SnP2S6 (space group R3) / vdW-DF2 / volume per atom: 25.4 Å^3/atom
grossite calcium dialuminate / AM05 / volume per atom: 12.5 Å^3/atom; vs measured: volume = 12.40 Å³/atom (diffraction)
wurtzite GaN (space group P63mc) / LAK / volume per atom: 11.8 Å^3/atom; vs measured: volume = 11.52 Å³/atom (diffraction)
Ba3Zr2S7 (space group P42/mnm) / DFT (PBE) / volume per atom: 27.1 Å^3/atom; vs measured: volume = 26.32 Å³/atom (153 K, diffraction)
geikielite (MgTiO3) (space group R-3) / PBE0 / volume per atom: 10.2 Å^3/atom; vs measured: volume = 10.25 Å³/atom (diffraction)
NaVSi2O6 (space group C2/c) / optB88-vdW / volume per atom: 10.8 Å^3/atom; vs measured: volume = 10.67 Å³/atom (296 K, diffraction)
SrMn2As2 (space group P-3m1) / DFT (PBE) / volume per atom: 22.5 Å^3/atom
hafnium tin carbide MAX phase (space group P6_3/mmc) / MS2 / volume per atom: 17.1 Å^3/atom